Calculated properties

| Formula | Symmetry | Case | Functional | Remark | Calculated bandgap energy [eV] | experimental value |
|---|---|---|---|---|---|---|
| HfTi3Si2Ge2 | Pm | - | LAK | - | 0.00 | - |
| rhombohedral Li2TaNbO6 | R3 | -2.25% biaxial strain in the (11-20) plane | HSE06@PBE | - | 5.53 | - |
| rock-salt MgO | - | at 10 GPa | HSE06 | - | 7.09 | MgO (magnesia, Fm-3m) at ambient pressure: band gap = 7.8 eV |
| tetragonal Cs2PbSnCl6 | P4/m | -3% uniaxial strain along [110] | HSE06@PBE | - | 1.90 | - |
| hexagonal Li9Sn4 | P63/mmc | +1.6% biaxial strain in the (0001) plane, other dimensions held | PBE | - | 0.00 | - |
| LuAlHfO5 | Amm2 | at 6 GPa | TPSS | - | 3.84 | - |
| ScInN2 | P4/mmm | +2.25% shear strain between [100] and [001] | LDA | - | 0.54 | - |
| monoclinic SnSiS2Se2 | C2 | +4.5% biaxial strain in the (001) plane | GLLB-SC | - | 3.00 | - |
| rhombohedral TlGeI3 | R3m | +0.8% uniaxial strain along [0001] | HSE06@PBE | - | 1.36 | - |
| monoclinic WPtS2Se2 | C2/m | - | r2SCAN | - | 0.00 | - |
| trigonal Al3PAs2 | P3m1 | +2.4% biaxial strain in the (0001) plane, other dimensions held | HSE06 | - | 2.20 | - |
| trigonal NiCuSbAs | P3m1 | - | PBE | - | 0.00 | - |
| Mo2SSe3 | P2/m | - | GLLB-SC | - | 1.25 | - |
| monoclinic Hf4Ti3N7 | C2/m | - | PBEsol | - | 0.00 | - |
| trigonal ordered Hf0.5Zr0.5Se2 | P-3m1 | +0.75% biaxial strain in the (0001) plane | HSE06@PBE | - | 0.95 | - |
| KSbO3 | Pnma | +2.4% biaxial strain in the (100) plane | PBEsol | doubtful: the gap is so narrow that the bands may be crossed or inverted | 0.10 | - |
| hexagonal NbWCo6 | P-6m2 | +2.4% biaxial strain in the (0001) plane, other dimensions held | PBEsol | - | 0.00 | - |
| rock-salt NaCl | Fm-3m | - | PBE | - | 5.00 | band gap = 8.5 eV (rock-salt, approximate) |
| trigonal ordered Sn0.5Si0.5O2 | P-3m1 | - | SCAN | - | 2.35 | - |
| trigonal WNb3Se7Te | P3m1 | +1.5% biaxial strain in the (0001) plane, other dimensions held | vdW-DF2 | - | 0.00 | - |
| orthorhombic HfZrO3Te | Pmm2 | - | PBEsol | doubtful | 0.91 | - |
| trigonal TiVC | P3m1 | - | optB88-vdW | - | 0.00 | - |
| zinc-blende CuCl | F-43m | +1% uniaxial strain along [001] | GW (G0W0 from PBE) | - | 1.68 | unstrained CuCl (F-43m): band gap = 3.4 eV (4 K) |
| hexagonal BaTiO3 | P63/mmc | +6.75% shear strain between [0001] and [1-100] | PBE | - | 1.82 | unstrained BaTiO3 (perovskite, P4mm): band gap = 3.3 eV (approximate) |
| hexagonal SiO2 | P6222 | - | HSE06@PBE | - | 7.45 | SiO2 (amorphous, fused silica): band gap = 9.0 eV (298 K) |
| 2H-CuAlO2 | P63/mmc | at 12 GPa | PBE | - | 2.19 | - |
| TaMoSe4 | P-6m2 | -2.25% biaxial strain in the (0001) plane | PBE+D3(BJ) | - | 0.00 | - |
| orthorhombic MgCdHg2Te4 | Pmm2 | +1.5% uniaxial strain along [001] | HSE06@PBE | - | 0.95 | - |
| rhombohedral ordered ZnS0.5Se0.5 | R3m | - | PW91 | - | 1.34 | - |
| tetragonal La2PbGeO6 | P4/mmm | - | HSE06 | - | 0.00 | - |
| cubic Cs2TlBiBr6 | Fm-3m | -2.4% biaxial strain in the (001) plane | PBE | - | 1.44 | - |
| Pb2ZrTiO6 | Amm2 | - | PBE0 | doubtful: the step to a band edge, which was taken from another method's bands, may not hold here | 4.27 | - |